First-principles data

Calculations on a (0001)-oriented slab of Ge₃N₄ (about 8 Å thick, with P for the outermost N) with PBEsol yield an ionization energy of 5.8 eV.

With r2SCAN, we obtain for Cd4Se3Te [Pmm2] a theoretical band gap of 0.8 eV.

With PBE, we obtain for a sheet of MnP2GeSe6 [C2] (2 layers) an electron affinity χ of 4.4 eV.

With PBE, we obtain for Ga₃AlAs₄ [P3m1] a theoretical largest Eg near the Fermi energy of 0.409 eV and a theoretical energy gap between occupied and unoccupied states of 0.409 eV. Experiment gives Ga0.75Al0.25As (alloy, F-43m) a band gap of 1.81 eV (film, 300 K, direct, reflectivity).

Calculations on a (0001)-oriented surface of Cu₃Sn [P6₃/mmc] (4.2 Å film) with PBEsol yield a surface formation energy of 1.2 J m-2.

Calculations on NiAl [R-3m] with PBE yield a lattice parameter a of 4.091 Å, a unit-cell parameter c of 5.007 Å, a D_calc of 5.879 g/cm³, an average distance from each atom to its closest neighbor of 2.504 Å and a mean Ni–neighbor distance (8 nearest neighbors) of 2.505 Å. Measurements on NiAl (B2, Pm-3m) find a density of 5.9 g/cm³ (approximate).

With SevenNet-0 (machine-learned potential), we obtain for TaRuO₄ [Cmmm] a V/N of 11 Å^3/atom.

With PBE, we obtain for NiGa₂Se₄ [I-42m] a N(E) within ~0.2 eV of EF of 0.605 states/eV per atom, a spin polarization P close to the Fermi level of -65.44 % and a maximum local spin moment of 1.076 Bohr magnetons.

With r2SCAN, we obtain for As substituting for Ge in SrPd2Ge2 [I4/mmm] (10% As) a N(E) within ~0.4 eV of EF of 0.507 states/eV per atom.

Calculations on a 2D slab of Ge₂TeSe with HSE06@PBE yield a theoretical band gap of 1.4 eV.

With PBE+D3(BJ), we obtain for the neutral Vac_Ta defect in VTaSe₄ [P-6m2] (24-atom cell) an average outward displacement of the defect's nearest neighbors of -0.016 Å and a greatest distance moved by any host atom of 0.092 Å.

Calculations on the Si_Al defect (next to 1 Ag, 6 Al, 4 Ni and 3 Ru) in RuNi₂AgAl₄ [R-3m] (6.25% Si) with PBE yield a lattice parameter a of 4.213 Å, a unit-cell parameter c of 21.07 Å, an average distance from the dopant site to its 14 nearest neighbors of 2.726 Å and a change in cell volume per atom of -0.382 %.

With PBE+D3(BJ), we obtain for Ag₂AlInCl₈ [P-1] a G_VRH of 8.62 GPa, a VRH Young's modulus of 22.56 GPa, a highest zone-center phonon frequency of the computed cell of 394.8 cm⁻¹, a mixing enthalpy with respect to C2/m AgAlCl₄ and C2/m AgInCl₄ of 1.629 meV atom⁻¹ and a Poisson's ratio νH in the Hill approximation of 0.308.

Calculations on the neutral V_Hg defect in CsCl-type LiHg [Pm-3m] (32-atom cell) with AM05 yield a N(E) within ~0.4 eV of EF of 0.285 states/eV per atom.

Calculations on diamond cubic Si with PET-OMAD-S (machine-learned potential) yield a polycrystalline longitudinal elastic wave velocity vl of 8.174 km s⁻¹, a speed of sound (shear waves, polycrystal) of 4.668 km s⁻¹ and a θD from the mean sound velocity of 568.4 K. Experiment gives Si (Fd-3m) a longitudinal speed of sound of 8429 m/s, a transverse speed of sound of 5.34 km/s and a Debye temperature of 640 K (diamond, 300 K).

With HSE06, we obtain for InAlSbP [Cm] (remark: doubtful: it includes the strain energy of another functional's geometry) a mixing enthalpy with respect to R3m InAlSb₂ and R3m InAlP₂ of 23.26 meV atom⁻¹.

With HSE06@PBE, we obtain for the (11-20) surface of α-GeTe [R3m] (12.5 Å film) an electron affinity χ of 3.9 eV. Experiment gives GeTe (R3m) an electron affinity of 4.2 eV (2e+20 carriers per cm³, from Al-Al2O3-GeTe junction, tunnelling).

With WC, we obtain for a (11-20)-oriented surface of Al₃NPAs [P3m1] (7.3 Å film) (remark: doubtful: it includes the strain energy of another functional's geometry) a surface formation energy of 0.4 J m-2.

Calculations on a (11-20)-oriented surface of Sn₂SSe [R-3m] (4.1 Å film) with HSE06 yield a theoretical band gap of 1.8 eV.

Calculations on Nb₂O₅ [Pmmn] with HSE06@PBE yield a theoretical smallest direct gap of 4.957 eV. Experiment gives Nb2O5 (orthorhombic T-phase, Pbam) a band gap of 3.42 eV (powder, UV-vis spectroscopy).

Calculations on a (11-20)-oriented surface of Cd₂Be₂S₃Te [P3m1] (9.8 Å film) with PBEsol yield an ionization energy of 5.1 eV.

With PBE, we obtain for a (010)-oriented surface of ferroselite (FeSe₂) (8.7 Å film) (remark: doubtful) a vacuum work function of 5.0 eV.

With PBE, we obtain for the Si_In defect (site 1 of 5) in In₅AlN₆ [P3m1] (1 in 15) (remark: doubtful) a substitution energy of -2.4 eV.

With r2SCAN, we obtain for a (100)-oriented surface of BaFe₂P₂O₈ [P-1] (8.1 Å film) an electron affinity χ of 3.7 eV.

With PBE, we obtain for Y3TaO7 [Cmcm] a theoretical band gap of 3.5 eV.

Calculations on Y4PS3 [Pm-3m] with PBE yield a K0 of 93 GPa.

With PBEsol, we obtain for the Si_Ga defect (site 2 of 2) in GaAlAs₂ [Cm] (1 in 9) a substitution energy of 1.4 eV.

With MACE-MPA-0 (machine-learned potential), we obtain for Al5InN6 [P31m] a G_VRH of 99.21 GPa, a VRH Young's modulus of 250.6 GPa, a mixing enthalpy with respect to P63mc InN and P63mc AlN of 16.68 meV atom⁻¹, a Poisson's ratio νH in the Hill approximation of 0.263, an empirically predicted hardness HV of 14.98 GPa and a polycrystalline longitudinal elastic wave velocity vl of 8.730 km s⁻¹.

Calculations on a (11-20)-oriented surface of MgZnSSe [P3m1] (4.0 Å film) with PBEsol yield a theoretical band gap of 3.1 eV.

Calculations on the neutral V_Si defect (next to 6 Co, 1 Pd and 6 Si) in Co₃PdSi₄ [R3] (32-atom cell) with PBEsol yield an average outward displacement of the defect's nearest neighbors of -0.010 Å and a greatest distance moved by any host atom of 0.166 Å.

With PBEsol, we obtain for a (0001)-oriented surface of TaCo₃ [R-3m] (10.3 Å film) a N(E) within ~0.2 eV of EF of 0.914 states/eV per atom, a spin polarization P close to the Fermi level of -56.60 % and a maximum local spin moment of 1.075 Bohr magnetons.

Calculations on a (010)-oriented surface of monoclinic NaOH (5.1 Å film) with HSE06@PBE yield a theoretical smallest direct gap of 4.098 eV.